DFT results

With r²SCAN, we obtain for Y$_{2}$Se$_{3}$ in Immm, no. 71 a binding energy of a hydrogen-like donor of 43.4 meV, an orbital radius of a hydrogen-like donor of 11.4 Å and a static permittivity that screens a point charge of 14.4.
With DD-r2SCANH with spin-orbit coupling, we obtain for GaInF$_{6}$ in R$\bar{3}$, no. 148 an excess of the least direct gap over the band gap by DD-r2SCANH of 0.07 eV.
Calculations on Na$_{2}$Si$_{6}$O$_{13}$ in P2$_{1}$/c, no. 14 with HSE yield a theoretical least direct gap of 6.79 eV.
Calculations on senarmontite (Sb$_{2}$O$_{3}$) with HSE yield a theoretical least direct gap of 4.33 eV and a theoretical band gap with spin-orbit coupling of 4.01 eV. In experiments on Sb2O3 (Fd-3m), the band gap is 4.2 eV (senarmontite). In experiments on Sb2O3 (Pccn), the optical gap is 3.32 eV (taking the transition as direct, at an unstated temperature, by diffuse reflectance, on a powder).
With r2SCAN+rVV10, we obtain for B$_{24}$SbAs$_{23}$ (11$\bar{2}$1) in P31m, no. 157 (remark: may be polar) a surface energy of 1.95 J/m².
Calculations on Ti$_{2}$KAs$_{2}$O in I4/mcm, no. 140 with r²SCAN yield a formation energy of -1.54 eV per atom.
With r²SCAN, we obtain for YPt2B in P6222 a density of 12.49 g/cm³, an energy above competing phases of -84 meV/atom, a cohesive energy of 6.50 eV/atom and a states at Fermi level of 0.20 per eV per atom.
With r²SCAN, we obtain for MoVC$_{2}$ in P6$_{3}$/mmc, no. 194 a density of 7.16 g/cm³, an energy above competing phases of 162 meV/atom, a cohesive energy of 6.60 eV/atom and a states at Fermi level of 0.25 per eV per atom.
With r²SCAN, we obtain for an interstitial Cu atom in MgS in P4mm, no. 99 a binding energy of one added Cu atom of 0.19 eV, a volume that one added Cu atom takes up of -14.0 Å³ and a change of the cell's net moment with one Cu atom added of 1 μB.
Calculations on RhCu$_{2}$SiS$_{4}$ in I$\bar{4}$2m, no. 121 with HSE yield a theoretical least direct gap of 1.16 eV, a density of 4.36 g/cm³ and an energy above competing phases of 186 meV/atom.
With r2SCAN+U+rVV10, we obtain for a (112) slab of paramelaconite (Cu$_{4}$O$_{3}$) an ionization potential of 5.81 eV.
Calculations on AcCsTe$_{2}$ in Fd$\bar{3}$m, no. 227 with r2SCAN+rVV10 yield a density of 5.63 g/cm³, an energy above competing phases of 28 meV/atom and a cohesive energy of 4.14 eV/atom.
With r²SCAN, we obtain for pyrochlore Hf$_{2}$Y$_{2}$O$_{7}$ (111) a surface energy of 1.07 J/m².
Calculations on Zn$_{3}$SiAs$_{2}$S$_{2}$ in P$\bar{4}$m2, no. 115 with r²SCAN yield a net magnetic moment of 0.00 μB per atom.
With r²SCAN, we obtain for InSi$_{18}$As$_{6}$ in P$\bar{3}$1m, no. 162 a mean linear thermal expansion at 300 K in the full quasi-harmonic approximation by r2SCAN of 13.8 10⁻⁶/K, a share of the positive part of the expansion at 300 K that modes with a negative Grüneisen parameter cancel, by r2SCAN of 5 %, a lowest thermal expansion in any direction at 300 K by r2SCAN of 3.3 10⁻⁶/K and a highest thermal expansion in any direction at 300 K by r2SCAN of 27.7 10⁻⁶/K.
Calculations on W$_{2}$Cu$_{9}$Rb$_{9}$S$_{13}$ in P2$_{1}$, no. 4 with HSE yield a theoretical least direct gap of 0.39 eV.
With HSE, we obtain for Ca$_{2}$C$_{3}$H$_{3}$Br$_{4}$ in P$\bar{3}$, no. 147 a theoretical band gap of 3.04 eV.
With HSE, we obtain for La5Al3Ti3O18 in C2/m a formation energy of -3.42 eV per atom.
With HSE, we obtain for V3(PO4)2 in P21/c a volume of 11.6 Å³ per atom.
Calculations on HfCs$_{2}$O$_{3}$ (100) in Cmcm, no. 63 with r2SCAN+rVV10 yield an ionization potential of 3.66 eV.
Calculations on the (1 0 1) facet of Na2LaInPb4 in #139 with r2SCAN+rVV10 yield a work function of 3.75 eV.
Calculations on Ca15CuO16 in I-4m2 with r2SCAN0 yield a density of 3.68 g/cm³ and an energy above competing phases of 493 meV/atom.
With r²SCAN, we obtain for Ta3Au2C2 in R-3m a volume of 14.1 Å³ per atom.
With r2SCAN+rVV10, we obtain for Al$_{3}$Ag in Pm$\bar{3}$m, no. 221 a formation energy of 0.08 eV per atom.